Benchmark for NaH (Fm-3m)

Highest zone-center phonon (calculated without LO-TO splitting). Measurements give 500.3 cm⁻¹ (powder, zone-centre TO phonon). Calculations give 449.6 cm⁻¹ with revPBE, 544.1 cm⁻¹ with PBE+SOC, 334.6 cm⁻¹ with CHGNet 0.3.0 (machine-learned potential), 480.8 cm⁻¹ with PET-OMAD-S (machine-learned potential), 520.9 cm⁻¹ with WC, 540 cm⁻¹ with r²SCAN, 563.8 cm⁻¹ with PBE+D3(BJ), 558.7 cm⁻¹ with LDA, 494.6 cm⁻¹ with PBE, 468.9 cm⁻¹ with PET-OMat-S (machine-learned potential), 529.9 cm⁻¹ with PBE+D4, 495.1 cm⁻¹ with MACE-MPA-0 (machine-learned potential), 522.2 cm⁻¹ with PBEsol and 546.4 cm⁻¹ with PBE+D3.

Bulk modulus. In the lab it is 19 GPa (NaCl). Calculations give 23.2 GPa with PW91, 24.56 GPa with r²SCAN+D4, 25 GPa with r²SCAN+rVV10, 24 GPa with r²SCAN, 23.95 GPa with WC, 26.86 GPa with PET-OMat-S (machine-learned potential), 23.19 GPa with rev-vdW-DF2, 21.84 GPa with AM05, 32.64 GPa with CHGNet 0.3.0 (machine-learned potential), 24.12 GPa with PBEsol, 26.19 GPa with r²SCAN+D3(BJ), 23.35 GPa with PBE, 27.2 GPa with PBEsol+D3(BJ) and 27.6 GPa with LDA.

Formation energy. In the lab it is -56.28 kJ/mol, or -0.2917 eV/atom (formation enthalpy, 298 K), -56.275 kJ/mol, or -0.29163 eV/atom (formation enthalpy, 298.15 K), -56.3 kJ/mol, or -0.292 eV/atom (formation enthalpy, rock-salt, 298 K) and -56.31 kJ/mol, or -0.2918 eV/atom (formation enthalpy, rock salt). Calculations give -0.226 eV/atom with HSE06, -0.3 eV/atom with r²SCAN+rVV10, -0.238 eV/atom with PBE0, -0.309 eV/atom with HSE06+D3, -0.362 eV/atom with vdW-DF2, -0.3 eV/atom with LDA, -0.234 eV/atom with BEEF-vdW, with its ensemble's spread, -0.25 eV/atom with HSEsol, -0.288 eV/atom with r²SCAN, -0.217 eV/atom with PET-OMat-S (machine-learned potential), -0.208 eV/atom with PET-OMAD-S (machine-learned potential), -0.196 eV/atom with PBE, -0.302 eV/atom with SCAN and -0.184 eV/atom with SevenNet-l3i5 (machine-learned potential).

Volume. In the lab it is 14.53 Å³/atom (diffraction). Calculations give 13.26 Å³/atom with PBEsol+D3, 13.87 Å³/atom with PBE0, 13.75 Å³/atom with PBEsol, 13.6 Å³/atom with PET-OMATPES (a learned potential that was trained on r²SCAN), at its own relaxed structure and not DFT's, 13.89 Å³/atom with vdW-DF2, 14.36 Å³/atom with MACE-MPA-0 (machine-learned potential), 12.91 Å³/atom with LDA, 13.86 Å³/atom with HSE06, 14.23 Å³/atom with BLYP, 13.66 Å³/atom with r²SCAN+D4, 13.78 Å³/atom with r²SCAN, 13.67 Å³/atom with rVV10, 14.17 Å³/atom with PBE+SOC and 12.81 Å³/atom with PBEsol+D3(BJ).

Density. Experiment gives 1.363 g/cm³ (rock-salt), 1.36 g/cm³ (298 K) and 1.396 g/cm³ (rock-salt). Calculations give 1.45 g/cm³ with r²SCANh, 1.43 g/cm³ with rev-vdW-DF2, 1.45 g/cm³ with r²SCAN, 1.411 g/cm³ with PBE, 1.449 g/cm³ with PBEsol and 1.46 g/cm³ with r²SCAN+rVV10.

Cohesive energy. Experiment gives 91.7 kcal/mol, or 1.99 eV per atom (atomization energy per formula unit) and 1.98 eV per atom. Calculations give 1.99 eV/atom with r²SCAN, 2.03 eV/atom with r²SCAN+rVV10, 2.04 eV/atom with AFQMC, on the r²SCAN structure, 2.03 eV/atom with diffusion Monte Carlo, on the r²SCAN structure, 2.02 eV/atom with diffusion Monte Carlo on cohesion (with LDA's fixed nodes), 1.99 eV/atom with RPA, on the r²SCAN structure, 1.98 eV/atom with the RPA on formation and cohesion (on PBE's orbitals) and 1.87 eV/atom with PBE.